{"compound": "Nb2 O5", "space_group": "No. 139", "method": "GGA-PBEsol", "heat of formation [eV per atom]": -2.62, "measured": "Nb2 O5 (phase not stated): formation enthalpy -2.82 eV/atom (298 K, combustion calorimetry)"}
{"compound": "O8 Ru3 W1", "space_group": "No. 65", "method": "r²SCAN", "remark": "doubtful: it includes the strain energy of another functional's geometry", "heat of formation [eV per atom]": -1.50}
{"compound": "C1 N3 Nb4", "space_group": "No. 221", "method": "SevenNet-l3i5 (machine-learned potential)", "heat of formation [eV per atom]": -0.82}
{"compound": "2H-SnS2", "space_group": "P-3m1", "system": "-0.5% uniaxial strain along [1-100]", "method": "r2SCAN+D3(BJ)", "volume [Å^3/atom]": 22.9}
{"compound": "tetragonal PbVO3", "system": "spins antiparallel between neighbouring (100) planes", "method": "GGA-PBEsol", "maximum local spin moment [μ_B]": 0.622, "ΔE with respect to the FM-initialized state [meV per V atom]": -0.15}
{"compound": "TiSn3S4Se4", "space_group": "C2/m", "system": "+1.2% uniaxial strain along [001]", "method": "GGA-PBEsol", "volume [Å^3/atom]": 23.9}
{"compound": "O3 Pb1 Zr1", "space_group": "No. 38", "system": "(001) biaxial strain, ε∥ = -3%, ε⊥ = 0", "method": "GGA-PBE", "directionally averaged hole effective mass (harmonic mean) [m_0]": 0.547, "average in-plane stress (tensile positive) [GPa]": -10.91}
{"compound": "Bi2 Co3 In2 Pd3", "space_group": "No. 25", "method": "r²SCAN", "net magnetic moment μ [μB per atom]": 0.31}
{"compound": "WMo2S6", "space_group": "Cm", "system": "-1.5% biaxial strain in the (001) plane", "method": "PBE+D3(BJ)", "calculated direct band gap [eV]": 1.268}
{"compound": "O3 Pb1 Sn1", "space_group": "No. 99", "method": "HSE03", "calculated direct band gap [eV]": 3.560, "measured": "O3 Pb1 Sn1 (Fd-3m): band gap 2.8 eV (powder, UV-vis diffuse reflectance)"}
{"compound": "S8 Sn3 Zr1", "space_group": "No. 166", "system": "uniaxial [0001] strain of -0.8%", "method": "GGA-PBE", "remark": "without LO-TO splitting", "ω_max(Γ) [cm^-1]": 318}
{"compound": "C2 Ta1 Zr1", "space_group": "No. 123", "method": "GGA-PBE", "volume [Å^3/atom]": 11.9}
{"compound": "Nb1 S2", "space_group": "No. 164", "method": "LDA", "volume [Å^3/atom]": 17.6}
{"compound": "Al2 Lu1 O6 Y1", "space_group": "No. 146", "system": "at the lattice parameters of LuBiAl2O6", "method": "GGA-PBEsol", "calculated band gap Eg [eV]": 4.86}
{"compound": "Cu1 I1 Te2", "space_group": "No. 14", "method": "HSEsol", "calculated direct band gap [eV]": 1.454, "measured": "optical gap 1.2 eV (single crystal, 298 K, spectral reflectance)"}
{"compound": "Cr1 O4 Pb1", "space_group": "No. 65", "system": "(001) biaxial strain, ε = +0.5%", "method": "GGA-PBEsol", "volume [Å^3/atom]": 11.8, "measured": "unstrained Cr1 O4 Pb1 (P21/c): volume 14.62 Å³/atom (diffraction)"}
{"compound": "In2SeS", "space_group": "P-6m2", "system": "-1% biaxial strain in the (0001) plane", "method": "r2SCAN+D3(BJ)", "electron effective mass m* [m_0]": 0.16}
{"compound": "Li2 Rh4 Sc1 Ti1", "space_group": "No. 166", "method": "PET-OMat-S (machine-learned potential)", "remark": "without LO-TO splitting", "ω_max(Γ) [cm^-1]": 422}
{"compound": "ordered In0.2Ga0.8As0.2Sb0.8", "space_group": "No. 160", "method": "MACE-MPA-0 (machine-learned potential)", "volume [Å^3/atom]": 29.9}
{"compound": "monoclinic WP2", "method": "MACE-MPA-0 (machine-learned potential)", "volume [Å^3/atom]": 14.9, "measured": "volume 14.60 Å³/atom (diffraction)"}
{"compound": "InGaO3", "space_group": "R3c", "system": "+3% uniaxial strain along [0001]", "method": "MACE-MPA-0 (machine-learned potential)", "volume [Å^3/atom]": 11.6, "measured": "unstrained InGaO3 (P63/mmc): volume 11.42 Å³/atom (diffraction)"}
{"compound": "GeSb2Te4", "system": "sheet", "method": "LDA", "remark": "doubtful", "conduction band minimum below the vacuum level [eV]": 5.15}
{"compound": "Mo1 Se1 Te1", "space_group": "No. 38", "method": "rev-vdW-DF2", "total energy with respect to the Pm-ordered phase [meV atom⁻¹]": 7.338}
{"compound": "Co1 Cr4 O8 Zn1", "space_group": "No. 216", "method": "rigid-ion Morse (force field)", "lowest optical phonon frequency at Γ (imaginary shown as negative) [cm^-1]": 161.2}